Calculations on Zr3AgZn2 in P4mm with vdW-DF2 yield a formation energy of -0.14 eV/atom.
Calculations on CdZn$_3$Se$_2$Te$_2$ in No. 6 ((010) biaxial strain, ε = -1.2%) with HSE06 hybrid DFT yield a softest optical mode frequency at q = 0 (negative if unstable) of 40.85 1/cm.
With AM05, we obtain for Al4As2PSb in I-4 (on the lattice of Ga4As2PSb) a calculated energy gap of 0.99 eV.
Calculations on CaIn$_2$O$_4$ in No. 11 with r²SCAN+D3(BJ) (remark: without LO-TO splitting) yield a highest optical phonon frequency at Γ of 597 1/cm.
Calculations on In2N in R-3m with AM05 yield a density of electronic states g(E) within roughly 0.2 eV on either side of the Fermi level of 0.269 states/eV per atom.
With vdW-DF-cx, we obtain for Ba$_4$SbTe$_2$Cl in No. 139 a softest optical mode frequency at q = 0 (negative if unstable) of 40.79 1/cm.
Calculations on Ti$_2$Si in No. 140 with DFT-LDA yield a formation energy of -0.73 eV/atom.
With r2SCAN meta-GGA, we obtain for Nb$_6$WPt in No. 139 a formation energy of -0.17 eV/atom.
With GGA-PBEsol, we obtain for Ag2Ga2SeSTe2 in C2 a softest optical mode frequency at q = 0 (negative if unstable) of 26.57 1/cm.
With GGA-PBEsol, we obtain for MnRu$_3$Ga$_2$ in No. 164 a net magnetic moment μ of 0.40 μB/atom.
With HSE06 hybrid DFT, we obtain for cubic ThO$_2$ (uniaxially strained by -0.75% along [111]) a calculated energy gap of 6.16 eV. In experiments on unstrained ThO2 (Fm-3m), the band gap is 5.75 eV.
Calculations on rock salt ZrN in No. 225 ((111) biaxial strain, ε = +1.5%) with GGA-PBEsol yield a volume per atom of 12.0 Å³/atom. Measurements on unstrained ZrN (Fm-3m) find a volume of 11.99 Å³/atom (diffraction).
With rSCAN, we obtain for tetragonal SrNbO$_3$ a density of electronic states g(E) within roughly 0.2 eV on either side of the Fermi level of 0.265 states/eV per atom.
With r2SCAN meta-GGA, we obtain for FeNi$_2$Te$_4$ in No. 12 (at p = 2.5 GPa) a volume per atom of 19.4 Å³/atom.
With HSE06 hybrid DFT, we obtain for Cs$_2$AuInH$_6$ in No. 8 a compression modulus of 7 GPa.
Calculations on C54-TiSi$_2$ (+1.6% equibiaxial strain in (100), other strain components zero) with r2SCAN meta-GGA yield an electron-phonon resistivity at 300 K of 12.9 μΩ cm. As measured, unstrained TiSi2 (C54, Fddd) has a resistivity of 18 μΩ cm.
With GGA-PBEsol, we obtain for Cs$_2$OsO$_2$F$_4$ in No. 12 (uniaxially strained by +2.4% along [001]) a softest optical mode frequency at q = 0 (negative if unstable) of 48.72 1/cm.
Calculations on Po$_3$Se$_4$S$_2$ in No. 1 with PET-MAD-S 1.6+D3(BJ) (machine-learned potential) yield a formation energy of -0.03 eV/atom.
With r2SCAN meta-GGA, we obtain for Rb5ClI4 in Immm a calculated min. direct gap of 4.406 eV.
Calculations on Sr3Ag2Cu2P4 in P-3m1 with AM05 yield a density of electronic states g(E) within roughly 0.4 eV on either side of the Fermi level of 0.383 states/eV per atom.
Calculations on YZr$_2$ in No. 166 with HSE06 hybrid DFT yield a density of electronic states g(E) within roughly 0.2 eV on either side of the Fermi level of 0.905 states/eV per atom and a mean magnitude of the group velocity on the Fermi surface of 3.195 10⁵ m/s.
Calculations on Ba2InO3Cl in P4/nmm with DFT-LDA (remark: doubtful: it includes the strain energy of another functional's geometry) yield a formation energy of -2.64 eV/atom.
With GGA-PBEsol, we obtain for Mg$_2$PtPd in No. 123 a Debye temperature from elastic constants of 317.8 K.
Calculations on CsRbK$_2$O$_4$ in No. 5 with WC (remark: doubtful: it includes the strain energy of another functional's geometry) yield a ΔE$_{mix}$ vs. C2/c CsKO$_2$ and C2/c RbKO$_2$ of -0.945 meV atom⁻¹.
Calculations on Nb$_2$Pt in No. 140 ((001) biaxial strain, ε = +1.6%) with r2SCAN meta-GGA (remark: without LO-TO splitting) yield a highest optical phonon frequency at Γ of 269 1/cm.
With GGA-PBEsol, we obtain for ZrGeO4 in Cmmm an electron band mass of 0.37 m0.
Calculations on ordered AlP$_{0.2}$Sb$_{0.8}$ in No. 82 ((001) biaxial strain, ε = +1.2%) with GGA-PBEsol (remark: without LO-TO splitting) yield a highest optical phonon frequency at Γ of 384 1/cm.
Calculations on Li$_7$TaO$_6$ in No. 146 (+2.4% equibiaxial strain in (0001), other strain components zero) with r2SCAN meta-GGA yield a softest optical mode frequency at q = 0 (negative if unstable) of 169.3 1/cm, an average high-frequency dielectric constant of 3.218, a zero-frequency electronic refractive index (directional average) of 1.794 and an optical birefringence (extraordinary minus ordinary) of 0.027.
With SOGGA11-X, we obtain for B$_5$N$_4$P in No. 82 (uniaxially strained by +0.8% along [001]) a calculated min. direct gap of 6.814 eV.
With r2SCAN meta-GGA, we obtain for ZrPdGeSi in No. 31 (in the unit cell of ZrNiGeSi) a ⟨d$_{NN}$⟩ of 2.510 Å and an average distance from the Pd site to its 7 nearest neighbors of 2.559 Å.
Calculations on Mg$_4$La$_5$Y$_3$ in No. 139 with GGA-PBEsol yield a density of electronic states g(E) within roughly 0.4 eV on either side of the Fermi level of 1.188 states/eV per atom, an arithmetic mean of the Voigt and Reuss shear moduli of 23.22 GPa, an aggregate Young's modulus Y (VRH) of 57.23 GPa, a maximum zone-centre vibrational frequency of the computational cell of 212.7 1/cm, a ΔE$_{mix}$ vs. P4/mmm MgLa$_2$ and P4/mmm MgY$_2$ of -3.246 meV atom⁻¹ and a Poisson's ratio ν$_H$ in the Hill approximation of 0.232.
With evGW0@r²SCAN, we obtain for CsLi$_2$Cl$_3$ in No. 71 a calculated energy gap of 8.41 eV.